Q: What does SCAN+rVV10 give for a neutral As-site vacancy in BaCa<sub>2</sub>As<sub>2</sub>O<sub>8</sub> (space group R-3) (26 atoms per supercell) (remark: doubtful: the cell, or its vacuum, may be too small for this result)?
A: The largest atomic spin magnetic moment is 0.565 μ_B.

Q: What does TASK give for CuO<sub>2</sub>F<sub>2</sub> (space group C2/m)?
A: The largest atomic spin magnetic moment is 0.839 μ_B.

Q: What does HLE17 give for MnCo<sub>3</sub>(0001) (space group R-3m) (15.8 Å slab) (remark: doubtful: the result may owe much to the strain of another method's geometry)?
A: The largest atomic spin magnetic moment is 3.819 μ_B.

Q: What does DFT (r2SCAN) give for substitutional Si on the O site (6-fold site) in hexagonal lanthanum oxide (11.1% Si doping) (remark: doubtful: two programs disagree under PBEsol)?
A: The largest atomic spin magnetic moment is 0.474 μ_B.

Task: estimate the DFT (r2SCAN) result for Ba2UMnO6 (space group Fm-3m).
Answer: largest atomic spin magnetic moment 4.385 μ_B

Q: What does DFT (PBEsol) give for Sr2CuB2O6 (space group P21/c)?
A: The largest atomic spin magnetic moment is 0.590 μ_B.

Q: What does DFT (r2SCAN) give for Cs<sub>2</sub>SrMnBr<sub>6</sub> (space group P-3m1)?
A: The largest atomic spin magnetic moment is 4.620 μ_B.

Q: What does DFT (r2SCAN) give for a neutral Co vacancy (next to 2 Co and 10 Pt) in Co3Pt5 (space group Cmmm) (32-atom cell)?
A: The largest atomic spin magnetic moment is 2.287 μ_B.

Task: estimate the DFT (r2SCAN) result for MnTiO3 (space group Pnma) (remark: not the ground state).
Answer: largest atomic spin magnetic moment 4.504 μ_B
Experiment gives MnTiO3 (R-3) an ordered moment of 4.529 μB (for Mn, 5 K, neutron powder diffraction).

Task: estimate the GAM result for substitutional W on the Cd site in cadmium indate (CdIn<sub>2</sub>O<sub>4</sub>) (space group I4<sub>1</sub>/amd) (on 1 of 4 sublattice sites) (remark: doubtful: differences from other cells or methods may come from unequal k-meshes, smearings or other settings).
Answer: largest atomic spin magnetic moment 0.000 μ_B

Q: What does r2SCAN+D3(BJ) give for monoclinic sodium hexafluorovanadate(III)?
A: The largest atomic spin magnetic moment is 1.639 μ_B.

Task: estimate the hybrid DFT (HSE06) result for La<sub>3</sub>Co<sub>3</sub>Sb(0001) (space group P6<sub>3</sub>/m) (4.2 Å slab).
Answer: largest atomic spin magnetic moment 0.958 μ_B

Task: estimate the HLE16 result for the (11-20) surface of RbGeVCl6 (space group P312) (6.5 Å film).
Answer: largest atomic spin magnetic moment 2.271 μ_B

Q: What does mTASK give for CdCl2-type CoCl2 (space group R-3m)?
A: The largest atomic spin magnetic moment is 2.746 μ_B.
Experimentally, it has an ordered moment of 3 μB (for Co, neutron diffraction).

Task: estimate the SCAN+rVV10 result for substitutional Ge on the As site in BaTa<sub>2</sub>As<sub>2</sub>O<sub>11</sub> (space group R-3m) (12.5% Ge doping) (remark: doubtful: the cell's symmetry or starting geometry may have kept it from a lower structure).
Answer: largest atomic spin magnetic moment 0.455 μ_B

Q: What does hybrid DFT (HSE06) give for the (10-10) surface of rubidium iron molybdate (RbFeMo<sub>2</sub>O<sub>8</sub>) (space group P-3) (4.9 Å slab) (remark: not the ground state)?
A: The largest atomic spin magnetic moment is 2.623 μ_B.

Task: estimate the r2SCAN+rVV10 result for substitutional Ga on the Nb site in cubic double perovskite strontium aluminum niobate (on 1 of 4 sublattice sites).
Answer: largest atomic spin magnetic moment 0.195 μ_B

Task: estimate the vdW-DF-C09 result for MnCO3(010) surface (space group P2/c) (14.3-Å-thick slab) (remark: not the ground state).
Answer: largest atomic spin magnetic moment 4.621 μ_B

Task: estimate the DFT (PBEsol) result for PrTeCl(100) (space group P4/nmm) (4.4 Å slab).
Answer: largest atomic spin magnetic moment 2.071 μ_B

Q: What does HSEsol give for trirutile nickel tantalate(001) (9.0 Å slab)?
A: The largest atomic spin magnetic moment is 1.742 μ_B.

Task: estimate the DFT (r2SCAN) result for a sheet of WMoVSe6.
Answer: largest atomic spin magnetic moment 0.979 μ_B

Q: What does hybrid DFT (HSE06) give for substitutional Sn on the In site (4-fold site) in TlSe-type indium monotelluride (on 1 of 16 sublattice sites)?
A: The largest atomic spin magnetic moment is 0.125 μ_B.

Task: estimate the HSE06+D3(BJ) result for HfTaV<sub>2</sub>S<sub>8</sub> (space group P2/m).
Answer: largest atomic spin magnetic moment 1.613 μ_B

Q: What does TM give for Mg<sub>2</sub>InCr<sub>3</sub>S<sub>8</sub> (space group R-3m) (remark: not the ground state)?
A: The largest atomic spin magnetic moment is 2.929 μ_B.

Task: estimate the DFT (r2SCAN) result for In<sub>2</sub>MnHf<sub>2</sub>S<sub>6</sub> (space group C2/m).
Answer: largest atomic spin magnetic moment 4.385 μ_B

Q: What does DFT (r2SCAN) give for ErAl3B4O12 (space group R32)?
A: The largest atomic spin magnetic moment is 2.968 μ_B.

Task: estimate the r2SCAN+D3(BJ)-ATM result for ZrVO4 (space group P2/c).
Answer: largest atomic spin magnetic moment 0.828 μ_B

Task: estimate the DFT (r2SCAN) result for SrCaCu<sub>2</sub>F<sub>8</sub> (space group I-4).
Answer: largest atomic spin magnetic moment 0.783 μ_B

Q: What does DFT (r2SCAN) give for As substituting for S (next to 2 Ac, 1 La and 3 Rb) in Rb2AcLaS4 (space group P2/m) (1 in 16) (remark: doubtful)?
A: The largest atomic spin magnetic moment is 0.604 μ_B.

Q: What does DFT (r2SCAN) give for Cd<sub>4</sub>FeOTe<sub>4</sub> (space group I-4)?
A: The largest atomic spin magnetic moment is 3.376 μ_B.

Task: estimate the DFT (r2SCAN) result for the (001) surface of manganese hexafluorotitanate (MnTiF<sub>6</sub>) (space group Fm-3m) (15.8 Å slab).
Answer: largest atomic spin magnetic moment 4.387 μ_B

Task: estimate the DFT (r2SCAN) result for the (100) surface of InMnF3 (space group Ama2) (6.1 Å film) (remark: not the ground state).
Answer: largest atomic spin magnetic moment 4.305 μ_B